{"compound": "Cu3Au-type TiIr3", "system": "La atom occupying a Ti lattice site, substituted fraction x = 1/8", "method": "DFT-LDA", "remark": "doubtful: it includes the strain energy of another functional's geometry", "substitutional energy [eV]": 3.32}
{"compound": "rhombohedral Fe2CoNi(11-20) surface", "space_group": "R3m, #160", "system": "4.9 Å slab", "method": "HSE06 hybrid DFT", "remark": "doubtful: the cells may differ in a second way, such as a distortion that only some of them made, so their differences needn't come from the stated change", "density of electronic states g(E) within roughly 0.2 eV on either side of the Fermi level [states/eV per atom]": 0.247, "spin polarization P close to the Fermi level [%]": -10.23}
{"compound": "orthorhombic Sc3PdO", "space_group": "Cmcm, #63", "system": "S atom occupying an O lattice site, substituted fraction x = 1/6", "method": "GAM", "remark": "doubtful: it includes the strain energy of another functional's geometry", "substitutional energy [eV]": 2.94}
{"compound": "trigonal ordered SnS1.2Se0.8", "space_group": "P3m1, #156", "method": "DFT-LDA", "calculated largest spacing between adjacent energy levels near the Fermi level [eV]": 0.542, "calculated energy gap between occupied and unoccupied states [eV]": 0.542, "observed": "SnS1.2Se0.8 (alloy, P-3m1): band gap 1.71 eV (300 K, piezoreflectance)"}